Relaxed structures from a DFT study of Ru on C's site in Si2CN4 (Aea2)

They can include metastable forms and reference structures, such as a clean host or a free molecule. Learned potentials proposed many of the starting structures, and made any amorphous part.

A periodic cell (C11N48RuSi24, charge -4), relaxed in HSE06:
84
Lattice="10.9346 0 0 5.4673 -6.963 -7.2743 5.4673 6.963 -7.2743" pbc="T T T"
C 16.393 -0.025 -14.408
Ru 10.511 0.053 -12.58
C 19.588 0.121 -12.038
N 19.569 -1.18 -11.915
N 13.992 -1.152 -11.763
C 13.851 0.046 -11.794
N 18.668 1.005 -11.821
N 13.798 1.241 -11.755
C 10.889 -0.039 -10.499
N 11.015 1.148 -9.948
Si 10.442 -2.727 -9.814
N 10.881 -1.147 -9.796
Si 11.402 2.729 -9.807
Si 7.694 -4.13 -9.654
Si 13.12 -4.141 -9.711
Si 16.845 2.832 -9.656
Si 8.695 4.092 -9.711
Si 14.116 4.091 -9.742
Si 15.895 -2.878 -9.639
N 16.303 -1.23 -9.406
C 16.401 -0.026 -9.412
N 16.491 1.171 -9.343
N 11.624 -3.745 -8.962
N 8.926 -3.125 -8.974
N 12.908 3.117 -8.954
N 17.077 -3.899 -8.872
N 14.355 -3.213 -8.937
N 7.442 3.21 -8.933
N 10.184 3.687 -8.937
N 15.647 3.841 -8.923
Si 11.454 -4.152 -7.303
Si 14.141 -2.866 -7.261
Si 8.833 -2.694 -7.314
Si 13.085 2.775 -7.288
Si 7.631 2.893 -7.259
Si 10.389 4.109 -7.29
N 8.727 -1.009 -7.158
Si 15.816 4.29 -7.201
N 10.999 -5.792 -7.15
Si 6.056 -4.117 -7.103
N 13.614 -1.267 -7.067
C 13.5 -0.073 -7.078
C 8.408 0.139 -7.11
N 10.838 5.74 -7.101
N 13.38 1.116 -7.028
N 8.11 1.295 -7
N 5.234 5.835 -6.761
N 12.967 -3.892 -6.519
N 7.551 -3.447 -6.549
N 10.284 -3.182 -6.516
N 15.671 -3.08 -6.544
N 6.11 3.142 -6.544
N 11.573 3.136 -6.498
N 14.3 3.678 -6.519
N 8.864 3.866 -6.506
N 6.179 -5.38 -5.982
Si 7.434 -4.317 -5.029
Si 6.008 2.771 -4.883
Si 14.21 4.157 -4.863
Si 13.085 -4.321 -4.818
Si 10.332 -2.889 -4.812
Si 4.853 -2.789 -4.845
Si 11.466 2.792 -4.813
Si 8.744 4.184 -4.814
C 5.413 -0.005 -4.652
N 10.749 -1.226 -4.582
N 4.903 -1.09 -4.621
C 10.935 -0.045 -4.595
N 5.918 1.083 -4.644
N 11.126 1.146 -4.562
N 11.578 -3.819 -4.065
N 6.19 -3.481 -4.059
N 3.364 -3.27 -4.098
N 8.826 -3.224 -4.119
N 7.501 3.222 -4.106
N 12.945 3.215 -4.052
N 4.716 3.535 -4.105
N 10.236 3.729 -4.051
N 2.912 -1.204 -2.205
N 8.215 -1.215 -2.222
C 2.771 -0.011 -2.21
C 8.128 -0.022 -2.233
N 2.655 1.185 -2.19
N 8.026 1.181 -2.213

A periodic cell (C11N48RuSi24, charge -2, net moment 2 μB), relaxed in HSE06 with forces of up to 0.46 eV/Å left:
84
Lattice="10.9346 0 0 5.4673 -6.963 -7.2743 5.4673 6.963 -7.2743" pbc="T T T"
C 16.436 -0.029 -14.342
Ru 11.651 -0.033 -13.209
C 13.344 -0.152 -12.233
N 19.285 -1.261 -11.854
C 19.119 -0.074 -11.876
N 13.15 1.119 -11.949
N 14.17 -1.028 -11.769
N 18.916 1.108 -11.826
Si 7.681 -4.165 -9.664
Si 13.183 -4.133 -9.708
Si 10.432 -2.845 -9.705
Si 15.905 -2.833 -9.686
Si 11.446 2.835 -9.716
Si 16.918 2.789 -9.675
Si 8.701 4.114 -9.682
Si 14.201 4.11 -9.684
N 10.786 -1.196 -9.513
C 10.934 -0.003 -9.538
C 16.415 -0.028 -9.455
N 11.068 1.189 -9.499
N 16.316 -1.219 -9.392
N 16.538 1.163 -9.443
N 11.667 -3.784 -8.933
N 17.121 -3.774 -8.924
N 8.927 -3.202 -8.934
N 14.392 -3.19 -8.927
N 7.498 3.144 -8.922
N 12.945 3.186 -8.93
N 15.698 3.733 -8.919
N 10.214 3.759 -8.927
Si 11.499 -4.173 -7.265
Si 8.77 -2.818 -7.26
Si 14.194 -2.817 -7.26
Si 13.105 2.785 -7.268
Si 10.387 4.125 -7.255
Si 5.982 -4.08 -7.215
Si 7.698 2.796 -7.24
Si 15.91 4.041 -7.212
N 8.502 -1.161 -7.056
N 13.573 -1.249 -7.071
C 13.522 -0.052 -7.091
C 8.385 0.029 -7.073
N 13.442 1.142 -7.063
N 10.858 5.741 -7.072
N 11.099 -5.8 -7.037
N 8.302 1.224 -7.044
N 5.443 -5.568 -6.807
N 5.505 5.504 -6.734
N 13.02 -3.855 -6.51
N 7.52 -3.673 -6.5
N 10.282 -3.21 -6.511
N 15.734 -2.945 -6.529
N 6.14 2.898 -6.524
N 11.597 3.141 -6.502
N 14.35 3.67 -6.506
N 8.866 3.84 -6.505
Si 7.623 -4.2 -4.857
Si 13.149 -4.216 -4.833
Si 10.401 -2.882 -4.825
Si 4.899 -2.757 -4.829
Si 6.061 2.775 -4.818
Si 11.461 2.781 -4.82
Si 14.217 4.077 -4.85
Si 8.767 4.29 -4.821
N 10.741 -1.237 -4.565
C 10.928 -0.052 -4.597
N 11.116 1.133 -4.589
N 5.059 -1.108 -4.454
C 5.462 0.019 -4.446
N 5.857 1.149 -4.369
N 11.639 -3.823 -4.08
N 6.157 -3.648 -4.073
N 8.903 -3.271 -4.073
N 3.411 -3.238 -4.078
N 12.989 3.123 -4.08
N 7.537 3.278 -4.085
N 4.783 3.687 -4.085
N 10.26 3.749 -4.077
N 2.839 -1.221 -2.18
N 8.376 -1.199 -2.217
C 2.715 -0.028 -2.177
C 8.245 -0.005 -2.236
N 2.613 1.166 -2.153
N 8.094 1.187 -2.236

A periodic cell (C11N48RuSi24), relaxed in HSE06 with forces of up to 0.17 eV/Å left:
84
Lattice="10.9346 0 0 5.4673 -6.963 -7.2743 5.4673 6.963 -7.2743" pbc="T T T"
C 16.384 0.013 -14.359
Ru 10.545 -0.462 -13.637
N 11.676 -1.181 -12.776
N 19.741 -1.049 -12.43
C 19.261 0.051 -12.107
N 14.203 -1.094 -11.777
C 13.848 0.053 -11.818
N 18.844 1.128 -11.842
N 13.52 1.205 -11.801
Si 7.671 -4.104 -9.738
Si 13.135 -4.101 -9.731
Si 10.388 -2.823 -9.719
Si 15.893 -2.833 -9.709
Si 11.438 2.83 -9.726
Si 16.898 2.831 -9.692
Si 8.705 4.161 -9.722
Si 14.171 4.184 -9.71
N 10.72 -1.172 -9.557
N 16.32 -1.198 -9.486
C 10.891 0.015 -9.531
C 16.405 0 -9.489
N 11.045 1.203 -9.47
N 16.5 1.199 -9.449
N 17.102 -3.809 -8.965
N 11.626 -3.747 -8.955
N 8.883 -3.169 -8.951
N 14.365 -3.169 -8.962
N 7.496 3.182 -8.969
N 12.957 3.186 -8.984
N 10.221 3.802 -8.973
N 15.702 3.846 -8.966
Si 5.938 -4.286 -7.308
Si 11.431 -4.131 -7.289
Si 14.201 -2.857 -7.28
Si 8.676 -2.835 -7.274
Si 7.674 2.821 -7.29
Si 13.094 2.758 -7.326
Si 10.392 4.162 -7.298
Si 15.851 4.196 -7.273
N 16.219 -5.853 -7.202
N 11.027 -5.756 -7.058
C 13.601 -0.064 -7.081
C 8.187 -0.005 -7.051
N 13.36 1.106 -7.138
N 10.817 5.782 -7.059
N 8.27 -1.204 -7.009
N 13.829 -1.237 -6.976
N 8.109 1.195 -7.047
N 7.482 -3.867 -6.553
N 6.142 3.149 -6.572
N 11.6 3.176 -6.554
N 14.355 3.635 -6.566
N 12.96 -3.822 -6.533
N 10.216 -3.158 -6.534
N 15.709 -3.221 -6.542
N 8.869 3.839 -6.541
Si 7.654 -4.149 -4.862
Si 13.085 -4.13 -4.852
Si 4.921 -2.823 -4.884
Si 10.372 -2.783 -4.86
Si 6.011 2.822 -4.882
Si 11.475 2.843 -4.87
Si 14.234 4.13 -4.943
Si 8.758 4.208 -4.855
N 5.234 -1.177 -4.631
N 10.746 -1.153 -4.614
C 5.49 -0.004 -4.648
C 11.009 0.018 -4.629
N 5.75 1.168 -4.616
N 11.29 1.184 -4.598
N 6.138 -3.774 -4.121
N 11.586 -3.768 -4.103
N 3.407 -3.219 -4.118
N 8.854 -3.135 -4.118
N 7.493 3.287 -4.117
N 12.948 3.373 -4.112
N 4.738 3.708 -4.103
N 10.23 3.721 -4.099
N 2.637 1.221 -2.367
C 2.737 0.027 -2.311
N 8.009 1.215 -2.285
N 2.848 -1.168 -2.225
C 8.176 0.031 -2.228
N 8.328 -1.158 -2.122

A periodic cell (C11N48RuSi24, charge +1, net moment 1 μB), relaxed in DD-RSH-CAM with forces of up to 0.12 eV/Å left:
84
Lattice="10.9346 0 0 5.4673 -6.963 -7.2743 5.4673 6.963 -7.2743" pbc="T T T"
C 16.384 0.011 -14.337
Ru 10.443 -0.071 -13.45
N 19.763 -1.037 -12.227
C 19.211 0.048 -12.01
N 13.847 -1.156 -11.872
C 13.675 0.023 -11.91
N 13.487 1.201 -11.909
N 18.843 1.153 -11.869
Si 13.157 -4.173 -9.688
Si 7.687 -4.099 -9.697
Si 10.439 -2.829 -9.7
Si 15.861 -2.819 -9.693
Si 11.425 2.83 -9.71
Si 16.947 2.785 -9.717
Si 14.182 4.123 -9.684
Si 8.704 4.177 -9.691
N 10.779 -1.181 -9.529
N 16.179 -1.185 -9.453
C 10.922 0.003 -9.531
C 16.436 -0.025 -9.514
N 16.711 1.132 -9.541
N 11.052 1.188 -9.522
N 11.653 -3.775 -8.93
N 17.114 -3.731 -8.924
N 8.931 -3.184 -8.936
N 14.376 -3.225 -8.925
N 7.484 3.223 -8.934
N 12.926 3.199 -8.946
N 15.661 3.613 -8.946
N 10.208 3.783 -8.939
Si 11.462 -4.149 -7.263
Si 8.769 -2.793 -7.271
Si 14.178 -2.806 -7.275
Si 7.712 2.794 -7.282
Si 13.069 2.776 -7.29
Si 15.86 3.849 -7.285
Si 10.383 4.166 -7.271
Si 6.015 -3.988 -7.244
N 13.707 -1.213 -7.052
C 8.295 0.012 -7.101
C 13.553 -0.035 -7.107
N 13.386 1.141 -7.122
N 8.201 1.197 -7.118
N 11.077 -5.772 -7.029
N 8.401 -1.172 -7.049
N 5.341 5.493 -6.978
N 10.766 5.793 -7.042
N 5.574 -5.622 -6.819
N 12.989 -3.807 -6.515
N 7.523 -3.709 -6.505
N 10.26 -3.17 -6.506
N 15.702 -3.069 -6.515
N 6.181 3.007 -6.508
N 11.604 3.212 -6.512
N 14.357 3.623 -6.513
N 8.875 3.806 -6.512
Si 14.263 4.125 -4.885
Si 7.669 -4.12 -4.841
Si 13.099 -4.093 -4.844
Si 4.913 -2.79 -4.826
Si 10.389 -2.765 -4.84
Si 6.039 2.756 -4.812
Si 11.474 2.861 -4.839
Si 8.727 4.167 -4.838
N 10.721 -1.122 -4.618
C 10.978 0.043 -4.619
N 11.243 1.207 -4.58
N 5.213 -1.177 -4.5
C 5.465 -0.016 -4.525
N 5.714 1.146 -4.493
N 6.144 -3.759 -4.106
N 11.618 -3.727 -4.09
N 3.417 -3.226 -4.079
N 8.887 -3.167 -4.086
N 7.523 3.199 -4.076
N 12.964 3.362 -4.073
N 4.798 3.732 -4.097
N 10.23 3.774 -4.085
C 2.719 0.036 -2.276
N 2.563 1.219 -2.292
N 2.879 -1.146 -2.233
C 8.243 -0.025 -2.183
N 8.035 1.148 -2.204
N 8.458 -1.198 -2.11

A periodic cell (C11N48RuSi24, net moment 2 μB), relaxed in DD-RSH-CAM:
84
Lattice="10.9346 0 0 5.4673 -6.963 -7.2743 5.4673 6.963 -7.2743" pbc="T T T"
C 16.376 0.01 -14.348
Ru 10.513 -0.075 -13.304
N 19.684 -1.09 -12.173
C 19.17 0.006 -11.998
N 13.876 -1.131 -11.859
C 13.694 0.048 -11.898
N 18.791 1.115 -11.851
N 13.521 1.227 -11.881
Si 13.155 -4.156 -9.687
Si 7.672 -4.11 -9.686
Si 10.425 -2.838 -9.706
Si 15.866 -2.816 -9.682
Si 11.427 2.834 -9.711
Si 16.922 2.804 -9.694
Si 14.178 4.135 -9.676
Si 8.696 4.159 -9.693
C 10.919 0 -9.554
N 10.764 -1.184 -9.549
N 16.189 -1.177 -9.461
C 16.417 -0.01 -9.496
N 11.061 1.184 -9.548
N 16.657 1.154 -9.494
N 11.649 -3.764 -8.926
N 17.112 -3.727 -8.92
N 8.924 -3.193 -8.933
N 14.371 -3.21 -8.922
N 7.475 3.221 -8.927
N 12.923 3.199 -8.941
N 15.657 3.662 -8.933
N 10.199 3.769 -8.933
Si 11.461 -4.147 -7.261
Si 8.765 -2.787 -7.269
Si 14.175 -2.813 -7.264
Si 7.689 2.805 -7.269
Si 13.07 2.78 -7.283
Si 15.871 3.947 -7.258
Si 10.373 4.161 -7.268
Si 5.996 -4.039 -7.23
N 8.448 -1.15 -7.078
C 8.326 0.033 -7.112
C 13.521 -0.043 -7.101
N 13.34 1.131 -7.115
N 8.225 1.217 -7.112
N 10.761 5.791 -7.054
N 11.063 -5.772 -7.046
N 13.678 -1.221 -7.049
N 5.481 5.487 -6.922
N 5.626 -5.586 -6.726
N 12.982 -3.819 -6.505
N 7.518 -3.673 -6.503
N 10.26 -3.173 -6.502
N 15.698 -3.046 -6.518
N 6.155 2.968 -6.512
N 11.595 3.212 -6.507
N 14.349 3.616 -6.51
N 8.864 3.817 -6.505
Si 7.662 -4.105 -4.851
Si 14.244 4.104 -4.884
Si 13.092 -4.142 -4.834
Si 4.899 -2.795 -4.831
Si 10.389 -2.777 -4.832
Si 6.034 2.749 -4.819
Si 11.458 2.858 -4.833
Si 8.719 4.189 -4.833
N 10.743 -1.136 -4.615
C 10.964 0.036 -4.617
N 11.192 1.207 -4.582
N 5.142 -1.166 -4.497
C 5.457 -0.02 -4.509
N 5.77 1.127 -4.461
N 6.151 -3.724 -4.094
N 11.61 -3.741 -4.08
N 3.411 -3.26 -4.076
N 8.884 -3.155 -4.08
N 7.512 3.222 -4.073
N 12.953 3.321 -4.07
N 4.78 3.7 -4.092
N 10.222 3.782 -4.079
N 2.886 -1.158 -2.252
C 2.71 0.022 -2.268
N 2.549 1.204 -2.267
C 8.225 -0.009 -2.188
N 8.041 1.17 -2.203
N 8.401 -1.187 -2.133

A periodic cell (C11N48RuSi24, charge -1, net moment 1 μB), relaxed in DD-RSH-CAM with forces of up to 0.11 eV/Å left:
84
Lattice="10.9346 0 0 5.4673 -6.963 -7.2743 5.4673 6.963 -7.2743" pbc="T T T"
C 16.381 0.007 -14.366
Ru 10.342 -0.031 -13.308
C 19.544 0.146 -12.323
N 19.769 -1.117 -12.141
N 13.893 -1.129 -11.872
C 13.697 0.049 -11.91
N 18.763 1.038 -11.889
N 13.514 1.226 -11.896
Si 13.163 -4.151 -9.691
Si 7.677 -4.119 -9.689
Si 10.427 -2.841 -9.71
Si 15.88 -2.827 -9.684
Si 11.433 2.83 -9.718
Si 16.929 2.786 -9.706
Si 8.695 4.139 -9.714
Si 14.189 4.13 -9.684
C 10.929 -0.007 -9.562
N 11.086 1.177 -9.561
N 10.778 -1.19 -9.529
N 16.223 -1.193 -9.476
C 16.427 -0.02 -9.486
N 16.618 1.152 -9.434
N 11.659 -3.765 -8.933
N 17.113 -3.749 -8.91
N 8.927 -3.201 -8.929
N 14.381 -3.21 -8.925
N 7.478 3.211 -8.931
N 12.929 3.202 -8.944
N 15.665 3.663 -8.941
N 10.2 3.758 -8.939
Si 11.479 -4.149 -7.267
Si 8.78 -2.787 -7.27
Si 14.17 -2.813 -7.264
Si 7.685 2.821 -7.273
Si 13.073 2.783 -7.282
Si 15.839 3.965 -7.259
Si 10.38 4.158 -7.276
Si 5.99 -4.021 -7.207
N 11.05 -5.774 -7.084
N 13.647 -1.222 -7.088
N 8.471 -1.142 -7.079
C 8.317 0.037 -7.104
C 13.501 -0.043 -7.125
N 13.329 1.131 -7.126
N 8.182 1.219 -7.089
N 10.766 5.787 -7.072
N 5.334 5.555 -6.975
N 5.552 -5.526 -6.637
N 12.989 -3.82 -6.517
N 7.527 -3.662 -6.501
N 10.272 -3.181 -6.503
N 15.706 -2.982 -6.525
N 6.163 3.036 -6.512
N 11.594 3.205 -6.509
N 14.343 3.597 -6.5
N 8.873 3.817 -6.508
Si 13.132 -4.271 -4.85
Si 7.667 -4.099 -4.852
Si 14.254 4.168 -4.875
Si 4.889 -2.788 -4.828
Si 10.424 -2.806 -4.83
Si 6.035 2.765 -4.825
Si 11.476 2.853 -4.831
Si 8.731 4.187 -4.835
N 10.768 -1.155 -4.612
C 10.976 0.02 -4.622
N 11.187 1.195 -4.597
N 5.114 -1.152 -4.468
C 5.47 -0.018 -4.529
N 5.83 1.116 -4.535
N 11.632 -3.781 -4.09
N 6.165 -3.698 -4.091
N 3.414 -3.275 -4.087
N 8.902 -3.166 -4.085
N 7.519 3.228 -4.078
N 12.964 3.305 -4.07
N 4.778 3.659 -4.074
N 10.229 3.769 -4.08
C 2.715 0.007 -2.264
N 2.557 1.191 -2.258
N 2.886 -1.173 -2.25
N 8.399 -1.188 -2.162
C 8.228 -0.009 -2.208
N 8.048 1.17 -2.224

A periodic cell (C11N48RuSi24, charge -2), relaxed in DD-RSH-CAM with forces of up to 0.34 eV/Å left:
84
Lattice="10.9346 0 0 5.4673 -6.963 -7.2743 5.4673 6.963 -7.2743" pbc="T T T"
C 16.408 -0.024 -14.349
Ru 11.694 -0.05 -13.503
C 13.244 -0.082 -12.262
N 13.48 1.175 -11.971
N 19.329 -1.229 -11.897
C 19.129 -0.055 -11.908
N 18.901 1.116 -11.866
N 13.921 -1.092 -11.817
Si 7.666 -4.152 -9.661
Si 13.165 -4.157 -9.681
Si 10.428 -2.852 -9.697
Si 15.866 -2.811 -9.685
Si 11.459 2.808 -9.701
Si 16.927 2.794 -9.666
Si 8.714 4.121 -9.666
Si 14.204 4.116 -9.66
N 10.751 -1.2 -9.521
C 10.947 -0.022 -9.539
C 16.396 -0.013 -9.473
N 11.124 1.156 -9.493
N 16.616 1.157 -9.462
N 16.203 -1.183 -9.413
N 11.661 -3.772 -8.91
N 17.123 -3.699 -8.917
N 8.936 -3.239 -8.923
N 14.38 -3.218 -8.905
N 7.488 3.186 -8.905
N 12.945 3.199 -8.909
N 10.216 3.726 -8.914
N 15.69 3.693 -8.89
Si 8.783 -2.815 -7.26
Si 13.095 2.796 -7.251
Si 11.489 -4.174 -7.248
Si 6.009 -4.005 -7.216
Si 14.185 -2.816 -7.248
Si 7.696 2.779 -7.24
Si 15.914 3.965 -7.193
Si 10.368 4.127 -7.247
N 11.136 -5.811 -7.05
N 8.569 -1.153 -7.115
N 13.66 -1.217 -7.079
C 8.4 0.02 -7.125
C 13.532 -0.035 -7.092
N 13.382 1.145 -7.058
N 8.265 1.2 -7.102
N 10.767 5.762 -7.082
N 5.571 -5.544 -6.873
N 5.605 5.391 -6.663
N 12.996 -3.814 -6.486
N 7.512 -3.597 -6.474
N 10.27 -3.227 -6.484
N 15.706 -3.003 -6.494
N 6.147 2.858 -6.501
N 11.604 3.192 -6.483
N 14.362 3.653 -6.483
N 8.867 3.79 -6.488
Si 7.672 -4.204 -4.85
Si 13.137 -4.199 -4.819
Si 4.915 -2.806 -4.801
Si 10.401 -2.847 -4.81
Si 6.041 2.733 -4.794
Si 11.438 2.821 -4.811
Si 14.217 4.09 -4.834
Si 8.695 4.274 -4.816
N 10.757 -1.194 -4.61
C 10.931 -0.014 -4.622
N 11.108 1.166 -4.601
N 5.133 -1.169 -4.448
C 5.46 -0.027 -4.443
N 5.781 1.117 -4.372
N 11.641 -3.782 -4.056
N 6.167 -3.714 -4.065
N 3.42 -3.257 -4.054
N 8.903 -3.206 -4.053
N 7.52 3.203 -4.063
N 12.96 3.182 -4.062
N 4.769 3.665 -4.068
N 10.223 3.772 -4.069
N 2.899 -1.199 -2.197
C 2.706 -0.021 -2.208
C 8.244 -0.014 -2.18
N 2.529 1.158 -2.208
N 8.049 1.162 -2.187
N 8.425 -1.193 -2.145

A periodic cell (C11N48RuSi24, charge -3, net moment 1 μB), relaxed in DD-RSH-CAM with forces of up to 0.11 eV/Å left:
84
Lattice="10.9346 0 0 5.4673 -6.963 -7.2743 5.4673 6.963 -7.2743" pbc="T T T"
C 16.397 -0.023 -14.419
Ru 10.538 0.064 -12.626
C 19.58 0.118 -12.051
N 19.558 -1.161 -11.926
C 13.829 0.037 -11.864
N 18.737 1.052 -11.869
N 13.989 -1.15 -11.822
N 13.736 1.221 -11.842
C 10.858 -0.059 -10.376
N 11.037 1.149 -10.027
Si 10.426 -2.768 -9.783
Si 11.408 2.752 -9.798
Si 13.127 -4.146 -9.702
N 10.81 -1.154 -9.735
Si 16.863 2.828 -9.656
Si 8.698 4.102 -9.699
Si 14.131 4.096 -9.72
Si 7.68 -4.142 -9.65
Si 15.89 -2.867 -9.638
N 16.264 -1.213 -9.435
C 16.396 -0.021 -9.447
N 16.518 1.166 -9.395
N 8.928 -3.167 -8.955
N 17.083 -3.861 -8.861
N 11.635 -3.735 -8.946
N 14.361 -3.224 -8.927
N 12.901 3.135 -8.947
N 7.448 3.215 -8.924
N 10.184 3.667 -8.925
N 15.649 3.806 -8.902
Si 11.466 -4.153 -7.288
Si 14.152 -2.84 -7.263
Si 8.822 -2.724 -7.301
Si 13.083 2.785 -7.28
Si 7.637 2.86 -7.258
Si 10.383 4.111 -7.28
N 8.666 -1.049 -7.154
Si 15.824 4.233 -7.18
N 11.066 -5.803 -7.148
Si 6.037 -4.108 -7.102
N 13.659 -1.231 -7.095
C 13.517 -0.05 -7.101
C 8.368 0.098 -7.124
N 13.365 1.128 -7.058
N 10.784 5.754 -7.127
N 8.087 1.251 -7.045
N 5.274 5.75 -6.66
N 12.966 -3.838 -6.507
N 7.552 -3.502 -6.536
N 10.273 -3.204 -6.506
N 15.672 -3.063 -6.53
N 6.125 3.125 -6.532
N 11.585 3.165 -6.489
N 14.301 3.68 -6.504
N 8.873 3.813 -6.495
N 6.059 -5.396 -6.029
Si 7.491 -4.255 -4.985
Si 6.01 2.785 -4.865
Si 14.206 4.164 -4.853
Si 13.102 -4.274 -4.821
Si 10.348 -2.876 -4.812
Si 4.864 -2.771 -4.839
Si 11.466 2.798 -4.81
Si 8.746 4.175 -4.815
N 10.717 -1.205 -4.609
N 4.969 -1.09 -4.603
C 5.42 0.01 -4.629
C 10.928 -0.035 -4.622
N 5.866 1.115 -4.613
N 11.143 1.144 -4.596
N 11.597 -3.793 -4.059
N 6.191 -3.506 -4.061
N 3.385 -3.255 -4.084
N 8.846 -3.243 -4.099
N 7.498 3.238 -4.09
N 4.726 3.584 -4.099
N 12.944 3.229 -4.043
N 10.231 3.721 -4.043
N 2.937 -1.197 -2.199
N 8.271 -1.205 -2.219
C 2.759 -0.016 -2.214
C 8.145 -0.022 -2.24
N 2.601 1.167 -2.205
N 8.009 1.169 -2.231

A periodic cell (C11N48RuSi24, charge -4), relaxed in DD-RSH-CAM with forces of up to 0.10 eV/Å left:
84
Lattice="10.9346 0 0 5.4673 -6.963 -7.2743 5.4673 6.963 -7.2743" pbc="T T T"
C 16.389 -0.016 -14.413
Ru 10.5 0.041 -12.591
C 19.582 0.134 -12.067
N 19.559 -1.159 -11.942
N 18.698 1.04 -11.862
N 13.993 -1.172 -11.804
C 13.836 0.015 -11.831
N 13.764 1.2 -11.794
C 10.884 -0.025 -10.478
N 11.053 1.142 -9.903
Si 10.439 -2.718 -9.801
N 10.842 -1.137 -9.791
Si 11.41 2.727 -9.792
Si 7.689 -4.125 -9.65
Si 13.119 -4.145 -9.695
Si 16.858 2.834 -9.653
Si 8.699 4.103 -9.698
Si 14.134 4.091 -9.733
Si 15.889 -2.871 -9.639
N 16.265 -1.215 -9.437
C 16.4 -0.023 -9.446
N 16.526 1.163 -9.389
N 8.932 -3.149 -8.959
N 17.081 -3.865 -8.863
N 11.63 -3.729 -8.949
N 14.361 -3.225 -8.925
N 7.446 3.221 -8.921
N 12.905 3.155 -8.938
N 10.185 3.689 -8.928
N 15.65 3.811 -8.898
Si 11.46 -4.142 -7.294
Si 14.149 -2.841 -7.258
Si 8.826 -2.718 -7.301
Si 13.084 2.79 -7.281
Si 7.633 2.864 -7.255
Si 10.383 4.115 -7.284
N 11.059 -5.796 -7.157
N 8.687 -1.038 -7.156
Si 15.826 4.25 -7.179
Si 6.048 -4.101 -7.101
N 13.666 -1.231 -7.096
C 13.512 -0.05 -7.106
C 8.381 0.106 -7.127
N 13.358 1.127 -7.059
N 10.771 5.762 -7.109
N 8.086 1.256 -7.043
N 5.249 5.781 -6.716
N 12.962 -3.838 -6.507
N 7.551 -3.475 -6.539
N 10.273 -3.201 -6.503
N 15.667 -3.076 -6.527
N 6.123 3.117 -6.525
N 11.585 3.175 -6.485
N 14.308 3.662 -6.499
N 8.874 3.813 -6.495
N 6.145 -5.371 -5.995
Si 7.396 -4.362 -5.043
Si 6.003 2.777 -4.864
Si 14.211 4.174 -4.857
Si 13.095 -4.285 -4.816
Si 10.33 -2.887 -4.804
Si 4.866 -2.791 -4.831
Si 11.471 2.797 -4.81
Si 8.74 4.158 -4.813
N 10.727 -1.208 -4.619
N 4.967 -1.102 -4.612
C 5.418 -0.002 -4.633
C 10.938 -0.039 -4.629
N 5.864 1.101 -4.614
N 11.155 1.141 -4.6
N 11.596 -3.789 -4.054
N 6.187 -3.514 -4.054
N 3.377 -3.255 -4.082
N 8.846 -3.246 -4.096
N 7.498 3.216 -4.087
N 4.721 3.569 -4.1
N 12.942 3.234 -4.042
N 10.227 3.707 -4.041
N 2.922 -1.19 -2.212
N 8.276 -1.199 -2.236
C 2.754 -0.008 -2.219
C 8.147 -0.019 -2.238
N 2.607 1.178 -2.206
N 8.006 1.174 -2.213

A periodic cell (C11N48RuSi24, charge -2, net moment 2 μB), relaxed in DD-RSH-CAM with forces of up to 0.25 eV/Å left:
84
Lattice="10.9346 0 0 5.4673 -6.963 -7.2743 5.4673 6.963 -7.2743" pbc="T T T"
C 16.426 -0.026 -14.348
Ru 11.645 -0.026 -13.275
C 13.323 -0.175 -12.263
N 13.175 1.107 -12.059
N 19.305 -1.239 -11.879
C 19.124 -0.063 -11.897
N 14.102 -1.068 -11.784
N 18.911 1.112 -11.85
Si 13.179 -4.154 -9.687
Si 7.682 -4.143 -9.663
Si 10.438 -2.849 -9.691
Si 15.889 -2.813 -9.679
Si 11.452 2.82 -9.697
Si 16.925 2.809 -9.657
Si 8.713 4.133 -9.669
Si 14.204 4.105 -9.666
N 10.778 -1.195 -9.523
C 10.944 -0.013 -9.534
C 16.394 -0.003 -9.467
N 11.099 1.169 -9.496
N 16.596 1.17 -9.453
N 16.21 -1.176 -9.417
N 11.674 -3.774 -8.912
N 17.15 -3.682 -8.918
N 8.945 -3.222 -8.917
N 14.397 -3.224 -8.908
N 7.494 3.191 -8.903
N 12.945 3.19 -8.912
N 10.215 3.738 -8.912
N 15.693 3.724 -8.892
Si 8.791 -2.808 -7.252
Si 13.093 2.772 -7.254
Si 11.501 -4.175 -7.249
Si 6.019 -4.046 -7.226
Si 14.201 -2.834 -7.247
Si 7.693 2.801 -7.236
Si 15.892 4.042 -7.183
Si 10.384 4.127 -7.245
N 13.656 -1.242 -7.078
N 8.569 -1.144 -7.097
C 13.527 -0.06 -7.101
C 8.385 0.029 -7.107
N 13.37 1.118 -7.084
N 8.233 1.207 -7.083
N 10.798 5.758 -7.078
N 11.134 -5.81 -7.047
N 5.584 -5.584 -6.956
N 5.372 5.506 -6.64
N 13.007 -3.829 -6.483
N 7.527 -3.612 -6.471
N 10.282 -3.23 -6.483
N 15.723 -3.007 -6.498
N 6.156 2.94 -6.504
N 11.6 3.168 -6.482
N 14.348 3.616 -6.481
N 8.879 3.802 -6.485
Si 7.637 -4.207 -4.857
Si 13.149 -4.205 -4.813
Si 10.4 -2.87 -4.805
Si 4.918 -2.788 -4.811
Si 6.048 2.77 -4.808
Si 11.461 2.794 -4.806
Si 14.224 4.088 -4.845
Si 8.748 4.256 -4.81
N 10.712 -1.212 -4.589
C 10.923 -0.037 -4.612
N 11.134 1.137 -4.604
N 5.144 -1.148 -4.465
C 5.473 -0.004 -4.477
N 5.799 1.139 -4.426
N 11.65 -3.786 -4.056
N 6.167 -3.691 -4.058
N 3.426 -3.244 -4.057
N 7.527 3.243 -4.063
N 12.979 3.164 -4.067
N 4.777 3.68 -4.062
N 10.247 3.743 -4.061
N 8.911 -3.29 -4.05
N 2.898 -1.19 -2.198
N 8.385 -1.204 -2.225
C 2.72 -0.009 -2.2
C 8.227 -0.021 -2.23
N 2.563 1.172 -2.189
N 8.045 1.159 -2.221
